Computed values

HSE06 hybrid DFT gives TiAg3 (#194) (remark: doubtful) a formation energy per atom of 0.16 eV atom⁻¹.
DFT (PBEsol) gives Sc2Se2O6ClF (#6) an effective mass of electrons of 2.04 m_e.
rVV10 predicts that ordered Hf0.5Ti0.5SSe (#12) has a lowest zone-center optical phonon frequency (negative if imaginary) of -103.7 cm^-1.
DFT (PBEsol) predicts that NbVCo2Sb2 (#115) has a magnetic moment per atom of 0.33 μB per atom.
r2SCAN meta-GGA gives Na2YGaS4 (#82) a computed E_gap of 3.33 eV.
DFT-LDA predicts that ordered In0.25Ga0.75P0.5As0.5 (#156) has a lowest zone-center optical phonon frequency (negative if imaginary) of 46.23 cm^-1.
DFT (PBEsol) gives ordered BeZnS0.5Te1.5 (#25) a volume per atom of 22.7 Å3/atom.
optB88-vdW predicts that CaSnSSe (#25) (remark: doubtful) has a volume per atom of 26.0 Å3/atom.
PET-OMat-S (machine-learned potential) predicts that NbIrZn (#189) has a volume per atom of 15.6 Å3/atom.
LDA (VWN) gives Ba3MgO4 (#221) a direction-averaged hole mass m_h (harmonic mean) of 0.834 m_e.
evGW0@r2SCAN gives CuCNTe (#160) a computed smallest valence-to-conduction band gap at the same k-point of 2.660 eV.
N12 gives Ti6Fe4ZnIn (#139) a volume per atom of 13.9 Å3/atom.
Measurements on RuO2 (P42/mnm) find a formation enthalpy of -306 kJ/mol (tetragonal, 298 K). GAM gives rutile-type RuO2 a formation energy per atom of -0.69 eV atom⁻¹.
r2SCAN+rVV10 gives ordered Sb2Te1.25S1.75 (#6) a volume per atom of 29.2 Å3/atom.
PET-OMat-S (machine-learned potential) gives Y2CuAu (#225) (remark: without LO-TO splitting) a highest phonon wavenumber at q = 0 (without LO–TO splitting) of 153 cm^-1.
r2SCAN meta-GGA predicts that Au3AsTe4 (#121) (+1.5% (001) biaxial strain) has a lattice strain Δd/d_0 of the (001) planes of -2.412 %.
DFT (PBEsol) predicts that GaAl4As4Sb (I-4m2) (remark: doubtful) has a static relative permittivity of 12.9.
SCAN predicts that TaW2MoP4 (#156) has a formation energy per atom of -0.55 eV atom⁻¹.
PBEsol+U gives GaVO4 (I-4) a lowest zone-center optical phonon frequency (negative if imaginary) of 95.77 cm^-1.
HSE06 hybrid DFT predicts that ZnHgWO4 (#9) has a formation energy per atom of -1.58 eV atom⁻¹.
DFT (PBEsol) predicts that InGa5Bi6 (P3m1) has a Hill shear modulus of 15.84 GPa, a Young's modulus E in the Hill approximation of 42.01 GPa, an elastic stiffness constant C11 of 63.43 GPa, an elastic stiffness constant C12 of 31.33 GPa, an elastic stiffness constant C13 of 25.64 GPa and an elastic stiffness constant C33 of 70.07 GPa.
DFT (PBEsol) gives In3Al2N3As2 (#160) (at 1.5 GPa) a volume per atom of 17.5 Å3/atom.
r2SCAN meta-GGA predicts that BiO2 (#15) (uniaxial strain ∥ [100]: -2.4%, transverse dimensions constant) has a lowest zone-center optical phonon frequency (negative if imaginary) of 60.02 cm^-1.
SevenNet-l3i5 (machine-learned potential) gives Ti6ZrMoC4 (#160) an elastic stiffness constant C44 of 60.55 GPa, a Poisson's ratio (Voigt–Reuss–Hill average) of 0.303, a longitudinal acoustic velocity (polycrystalline average) of 6.282 km s⁻¹, a polycrystalline shear wave velocity of 3.341 km s⁻¹ and a Debye temperature from elastic constants of 464.9 K.
PET-OMat-S (machine-learned potential) gives HfPd2Ag (#139) (in the HfPd2Cu lattice) a lowest zone-center optical phonon frequency (negative if imaginary) of 124.8 cm^-1.
r2SCAN meta-GGA predicts that Ba3PtO4 (#139) has a formation energy per atom of -2.29 eV atom⁻¹.
In the lab, CuHf2Sb3 (P-4m2) shows a volume of 22.03 Å³/atom (diffraction). r2SCAN-L predicts that CuHf2Sb3 (#115) has a volume per atom of 21.8 Å3/atom.
Experimentally, Ba2LaNbO6 (C2/m) has a volume of 16.10 Å³/atom (diffraction). WC gives Ba2LaNbO6 (#148) a volume per atom of 16.0 Å3/atom.
SevenNet-0 (machine-learned potential) predicts that Ba3Lu4O9 (#155) (-1% (0001) biaxial strain) has an energy relative to the unstrained structure of 2.680 meV per atom and a half-trace of the in-plane stress tensor (compression negative) of -2.622 GPa.
DFT-LDA gives Y3SnAs4 (#221) a density of states within about 0.4 eV of the Fermi energy of 0.268 states/eV per atom, a Hill shear modulus of 44.47 GPa, a Young's modulus E in the Hill approximation of 113.3 GPa, a highest zone-center phonon frequency of the computed cell of 207.1 cm^-1, a mixing energy relative to SnAs and YAs in the Fm-3m structure of 86.66 meV per atom and a Poisson's ratio (Voigt–Reuss–Hill average) of 0.274.
DFT (PBEsol) predicts that ordered Mg0.5Zn0.5Se0.5Te0.5 (#160) (+0.8% (0001) biaxial strain) (remark: without LO-TO splitting) has a highest phonon wavenumber at q = 0 (without LO–TO splitting) of 267 cm^-1.
r2SCAN meta-GGA predicts that TaCo2Al (Fm-3m) (-0.75% uniaxial strain along [110]) has a ρ of 10.46 g/cc, an average nearest-neighbor distance of 2.553 Å, a shortest Co–neighbor distance in the first coordination shell of 2.553 Å, a longest Co bond length in the first coordination shell of 2.569 Å and a strain averaged over the two transverse directions of 0.195 %.